ε-FeSi (P213) was studied in r2SCAN+rVV10, where its theoretical width of the largest electronic gap close to EF equals 0.335 eV and its theoretical energy gap between occupied and unoccupied states equals 0.335 eV. In experiments on FeSi (P213), the band gap is 0.06 eV (ε, B20). rocksaline MgMoN2 was studied in Hartree-Fock, where its theoretical width of the largest electronic gap close to EF equals 5.609 eV and its theoretical energy gap between occupied and unoccupied states equals 5.609 eV. A neutral sulfur vacancy (site 1 of 3) in ordered CsYS1.5Te0.5 (P3m1, trigonal) (32 atoms per supercell) was studied in vdW-DF2, where its theoretical width of the largest electronic gap close to EF equals 0.571 eV and its theoretical energy gap between occupied and unoccupied states equals 0.000 eV. Within PBE0, B substituting for Ga (5-fold site) in Ga2GeO5 (Pnnm) (1 in 8) is found to have a theoretical width of the largest electronic gap close to EF of 5.129 eV and a theoretical energy gap between occupied and unoccupied states of 5.129 eV. Within rSCAN, a tellurium atom occupying a sulfur lattice site (4-fold site) in AgAlS2 (P3m1, trigonal) (5.56% Te-doped) is found to have a theoretical width of the largest electronic gap close to EF of 1.849 eV and a theoretical energy gap between occupied and unoccupied states of 1.849 eV. In experiments on undoped AgAlS2 (I-42d), the band gap is 3.13 eV (single crystal, room-temperature gap). A lead atom occupying a bismuth lattice site in BiIO3Te (P2_1/c, monoclinic) (1 in every 4 substituted) was studied in HSE06+D3(BJ), where its theoretical width of the largest electronic gap close to EF equals 2.520 eV, its theoretical energy gap between occupied and unoccupied states equals 0.000 eV, its net spin magnetisation per cell equals 1 μ_B and its largest local spin magnetic moment μ_spin equals 0.209 μ_B. Zn substituting for Sc in wolframite-type ScTaO4 (P2/c) (1 in 4) was studied in r2SCAN+rVV10, where its theoretical width of the largest electronic gap close to EF equals 4.414 eV and its theoretical energy gap between occupied and unoccupied states equals 0.000 eV. Within B1WC, a germanium atom occupying a nitrogen lattice site in AuBa2N (R-3m, rhombohedral) (1 in every 13 substituted) (remark: doubtful: this method may have relaxed the cell to another structure than the given one) is found to have a theoretical width of the largest electronic gap close to EF of 0.718 eV and a theoretical energy gap between occupied and unoccupied states of 0.718 eV. A neutral manganese-on-tin antisite in Mn2O6SnZn (R3, rhombohedral) (40 atoms per supercell) was studied in SCAN0 (remark: doubtful), where its theoretical width of the largest electronic gap close to EF equals 2.316 eV. Within r2SCAN+D3(BJ), wurtz-stannite CdCu2S4Si is found to have a theoretical width of the largest electronic gap close to EF of 1.419 eV and a theoretical energy gap between occupied and unoccupied states of 1.419 eV. Measurements on it find a band gap of 2.45 eV (wurtz-stannite, 300 K, indirect). Within HSE06, a bromine atom occupying a sulfur lattice site in SSeTlY (P6_3mc, hexagonal) (1 in every 8 substituted) (remark: doubtful: the moment doesn't fit the electron count, so bands are partly filled on this k-mesh) is found to have a theoretical width of the largest electronic gap close to EF of 1.433 eV, a theoretical energy gap between occupied and unoccupied states of 0.000 eV, a net spin magnetisation per cell of 0.500 μ_B and a largest local spin magnetic moment μ_spin of 0.042 μ_B. A vanadium atom occupying a selenium lattice site (site 1 of 2) in γ-InSe (1 in every 14 substituted) was studied in rVV10 (remark: doubtful), where its theoretical width of the largest electronic gap close to EF equals 0.224 eV. When undoped InSe (R3m) is measured, the band gap is 1.35 eV (at an unstated temperature, from exciton peaks in transmission). Te substituting for S (site 2 of 3) in Sr2SiS4 (P21/m) (1 in 16) was studied in DD-r2SCANH, where its theoretical width of the largest electronic gap close to EF equals 4.357 eV and its theoretical energy gap between occupied and unoccupied states equals 4.357 eV. Experiment gives undoped Sr2SiS4 (monoclinic P21/m) a band gap of 4.35 eV (powder, diffuse reflectance). Within HSE06, a hafnium atom occupying a tin lattice site in Cu2S4SnZn (I-42m, tetragonal) (1 in every 4 substituted) is found to have a theoretical width of the largest electronic gap close to EF of 1.503 eV and a theoretical energy gap between occupied and unoccupied states of 1.503 eV. Cs2H2Pd (I4/mmm, tetragonal) was studied in HSE06, where its theoretical width of the largest electronic gap close to EF equals 1.997 eV and its theoretical energy gap between occupied and unoccupied states equals 1.997 eV. A silicon atom occupying a phosphorus lattice site in H6NO4P (I-42d, tetragonal) (1 in every 4 substituted) was studied in DD-RSH-CAM (remark: doubtful: the run may have ended in a false, metastable or unconverged electronic or spin state), where its theoretical width of the largest electronic gap close to EF equals 6.869 eV and its theoretical energy gap between occupied and unoccupied states equals 0.000 eV. When undoped H6NO4P (I-42d) is measured, the optical gap is 6.8 eV (approximate one-photon absorption edge). Within AM05, a hafnium atom occupying a lanthanum lattice site (7-fold site) in La2O5Si (P2_1/c, monoclinic) (1 in every 8 substituted) is found to have a theoretical width of the largest electronic gap close to EF of 3.972 eV and a theoretical energy gap between occupied and unoccupied states of 0.431 eV. In the lab, La2O5Si (P21/c) shows an optical gap of 4.94 eV (undoped, indirect-allowed Tauc plot, diffuse reflectance). Within revPBE0, a neutral N vacancy in NaTaN2 (I-42d) (32-atom cell) is found to have a theoretical width of the largest electronic gap close to EF of 1.871 eV, a theoretical energy gap between occupied and unoccupied states of 1.234 eV, a net spin magnetisation per cell of 1 μ_B and a largest local spin magnetic moment μ_spin of 0.084 μ_B. Ge substituting for Pb in α-PbO (P4/nmm) (1 in 16) was studied in r2SCAN+rVV10, where its theoretical width of the largest electronic gap close to EF equals 1.253 eV and its theoretical energy gap between occupied and unoccupied states equals 1.253 eV. As measured, undoped PbO (litharge (α, tetragonal), P4/nmm) has a band gap of 1.9 eV. A neutral zinc vacancy in ordered Mg0.25Zn0.75Se (P-43m, cubic) (32 atoms per supercell) was studied in PBEsol (remark: doubtful: the moment doesn't fit the electron count, so bands are partly filled on this k-mesh), where its theoretical width of the largest electronic gap close to EF equals 1.490 eV and its theoretical energy gap between occupied and unoccupied states equals 0.000 eV. Within HSE06, BiCsNa2 (R-3m, rhombohedral) is found to have a theoretical width of the largest electronic gap close to EF of 0.350 eV and a theoretical energy gap between occupied and unoccupied states of 0.350 eV. Within PBEsol, a phosphorus atom occupying an oxygen lattice site (site 7 of 9) in triclinic La2O9W2 (1 in every 18 substituted) (remark: doubtful) is found to have a theoretical width of the largest electronic gap close to EF of 0.781 eV. Within HSE06, a selenium atom occupying an oxygen lattice site (site 3 of 4) in Ba4O10Ti3 (Fmm2, orthorhombic) (1 in every 20 substituted) is found to have a theoretical width of the largest electronic gap close to EF of 2.974 eV and a theoretical energy gap between occupied and unoccupied states of 2.974 eV. A neutral oxygen vacancy (site 3 of 3) in GeO8Ti3 (Cmmm, orthorhombic) (24 atoms per supercell) was studied in TM, where its theoretical width of the largest electronic gap close to EF equals 1.459 eV and its theoretical energy gap between occupied and unoccupied states equals 1.459 eV. A selenium atom occupying a gallium lattice site in Ga2S2Te (I4_1md, tetragonal) (1 in every 12 substituted) was studied in HSE06, where its theoretical width of the largest electronic gap close to EF equals 1.633 eV, its theoretical energy gap between occupied and unoccupied states equals 0.573 eV, its net spin magnetisation per cell equals 1 μ_B and its largest local spin magnetic moment μ_spin equals 0.292 μ_B. Within M08-HX, a neutral hafnium-on-titanium antisite (site 1 of 2) in ordered Hf0.25Ti0.75O2 (Immm, orthorhombic) (36 atoms per supercell) is found to have a theoretical width of the largest electronic gap close to EF of 6.983 eV and a theoretical energy gap between occupied and unoccupied states of 6.983 eV. A cadmium atom occupying a bismuth lattice site (3-fold site) in Bi2CaO6Ti (R3, rhombohedral) (1 in every 6 substituted) was studied in LDA (remark: doubtful: the moment doesn't fit the electron count, so bands are partly filled on this k-mesh), where its theoretical width of the largest electronic gap close to EF equals 2.221 eV and its theoretical energy gap between occupied and unoccupied states equals 0.000 eV. ordered Si0.5Ge0.25Sn0.25 (P3m1, trigonal) was studied in MS1, where its theoretical width of the largest electronic gap close to EF equals 0.280 eV and its theoretical energy gap between occupied and unoccupied states equals 0.280 eV. Within N12, Zn substituting for Ga in GaAl2Sb3 (P2) (1 in 4) is found to have a theoretical width of the largest electronic gap close to EF of 0.576 eV and a theoretical energy gap between occupied and unoccupied states of 0.000 eV. Within r2SCAN, an indium atom occupying a titanium lattice site (site 3 of 3) in Na2Ti3O7-type Li2O7Ti3 (1 in every 12 substituted) is found to have a theoretical width of the largest electronic gap close to EF of 2.515 eV and a theoretical energy gap between occupied and unoccupied states of 0.885 eV. Ge substituting for B (site 2 of 4) in B3P2As (Pmm2) (1 in 12) was studied in HSE06, where its theoretical width of the largest electronic gap close to EF equals 1.395 eV and its theoretical energy gap between occupied and unoccupied states equals 0.000 eV. RbBrF2 (R-3m) was studied in LDA, where its theoretical width of the largest electronic gap close to EF equals 2.564 eV and its theoretical energy gap between occupied and unoccupied states equals 2.564 eV.